With hybrid DFT (HSE06), we obtain for the (001) surface of Au2CuSn4 (space group C2/m) (17.6 Å film) a calculated Eg of 0.00 eV.
Calculations on a tungsten-on-titanium substitution in tetragonal Ti2VAu intermetallic (space group P4_2/mmc) (1-in-16 replacement) with r2SCAN+rVV10 (remark: doubtful: it includes the strain energy of another functional's geometry) yield a substitutional energy of 0.90 eV.
Calculations on a neutral native cobalt interstitial in tetragonal CoIrSi4 (cobalt iridium silicide) (space group P4/mmm) (24-site supercell) with DFT (r2SCAN) yield a maximum change in position of a host atom of 0.111 Å.
With DFT (r2SCAN), we obtain for a neutral F interstitial in InGa5PAs5 (space group Pm) (24-atom cell, from the pure elements) an E_f of -1.81 eV.
Calculations on the (10-11) facet of trigonal IrNi2Sb6 (iridium nickel antimonide) (space group P-31m) (11.3-Å-thick slab) with DFT (r2SCAN) yield a density of states N(E) averaged over approximately EF ± 0.2 eV of 0.415 states/eV per atom.
Calculations on hexagonal TiMo3Te8 (titanium molybdenum telluride) (space group P-6m2) with r2SCAN+rVV10 yield a density of states N(E) averaged over approximately EF ± 0.4 eV of 0.234 states/eV per atom.
With hybrid DFT (HSE06), we obtain for a neutral gold-on-copper antisite in tetragonal AuCuIn4 intermetallic (space group P4/mmm) (24-site supercell) a density of states N(E) averaged over approximately EF ± 0.4 eV of 0.264 states/eV per atom.
Calculations on tetragonal CaMgF4 (calcium magnesium fluoride) (space group P4/mmm) with PET-OMAD-S (machine-learned potential) yield a ΔE_mix vs. Fm-3m CaF2 and Fm-3m MgF2 of 38.39 meV atom⁻¹.
Calculations on a neutral As vacancy (site 2 of 4) in In4GaAs4Sb (space group Imm2) (30-atom cell, from the pure elements) with PET-OMat-S+D3(BJ) (machine-learned potential) yield an E_f of 2.13 eV.
Calculations on tetragonal BaZn2Si2 (barium zinc silicide) (space group I4/mmm) with DFT (r2SCAN) yield a unit-cell parameter a of 4.495 Å, a lattice constant c of 10.11 Å, a ρ of 5.270 g/cc, an average nearest-neighbour interatomic distance of 2.692 Å and a shortest nearest-neighbor distance of 2.439 Å. As measured, it has a = 4.5, c = 10.2 Å.
Calculations on Ta2Ni3Rh (space group Amm2) with hybrid DFT (HSE06) yield a volume of 13.5 A^3/atom.
With PET-OMat-S (machine-learned potential), we obtain for a neutral P vacancy (site 2 of 2) in InGa4P3As2 (space group I-4m2) (30-atom cell, from the pure elements) an E_f of 3.05 eV.
Calculations on the (110) facet of cubic HfPdCuIn intermetallic (space group F-43m) (13.6-Å-thick slab) with TM yield a workfunction of 4.31 eV.
Calculations on the (11-20) facet of hexagonal LaRhGa intermetallic (space group P6_3/mmc) (6.5-Å-thick slab) with DFT (r2SCAN) (remark: doubtful: the cell's symmetry or starting geometry may have kept it from a lower structure) yield an E_surf of 1.30 J/m².
Calculations on a film with its surfaces parallel to the (001) planes of ZrTaSi (zirconium tantalum silicide) (≈7-Å-thick layer with the outermost Zr substituted by Hf, indices in the ordered crystal's lattice basis) with mBEEF yield a density of states N(E) averaged over approximately EF ± 0.2 eV of 0.527 states/eV per atom.
Calculations on tetragonal Pt3Cu2 intermetallic (space group P4/m) with DFT (r2SCAN) yield a calculated Eg of 0.00 eV.
With r2SCAN-L, we obtain for monoclinic W2SeTe3 (space group Pm) a density of states N(E) averaged over approximately EF ± 0.2 eV of 0.187 states/eV per atom.
With DFT (r2SCAN), we obtain for orthorhombic Au8In2Ge (gold indium germanide) (space group Immm) a unit-cell parameter a of 4.094 Å, a unit cell dimension b of 8.603 Å, a lattice constant c of 11.92 Å, a ρ of 14.85 g/cc, an average nearest-neighbour interatomic distance of 2.833 Å and a shortest nearest-neighbor distance of 2.803 Å.
Calculations on trigonal MgCd2Se3 (magnesium cadmium selenide) (space group P3m1) with DFT (r2SCAN) yield a unit-cell parameter a of 4.296 Å, a lattice constant c of 10.51 Å, a ρ of 4.807 g/cc, an average nearest-neighbour interatomic distance of 2.613 Å and a mean bond length at the Cd site for 4-fold coordination of 2.650 Å.
Calculations on the (11-20) facet of rhombohedral MgPb3S4 (magnesium lead sulfide) (space group R-3m) (10.1-Å-thick slab) with hybrid DFT (HSE06) yield an E_surf of 0.40 J/m².
Calculations on an arsenic-on-tellurium substitution (site 6 of 7) in monoclinic CdHg6Te7 (cadmium mercury telluride) (space group Cm) (1-in-21 replacement) with DFT (PBEsol) yield a calculated HOMO-LUMO gap of 0.000 eV.
Calculations on a cobalt-on-molybdenum substitution in tetragonal SrMoO4 (12.5% Co doping) with DFT (r2SCAN) (remark: doubtful: the cell's symmetry or starting geometry may have kept it from a lower structure) yield an average bond length at the dopant site (4 nearest neighbors) of 1.676 Å.
Calculations on a neutral Zr interstitial in Zr3Pd4Sb4 (space group P1) (33-atom cell, from the pure elements) with DFT (r2SCAN) yield an E_f of -1.31 eV.
Calculations on a sheet of CuI (space group P-3m1) (2 layers) with rVV10 yield an ionisation energy of 4.92 eV. When CuI (F-43m) is measured, the ionisation energy is 6 eV (photoemission threshold).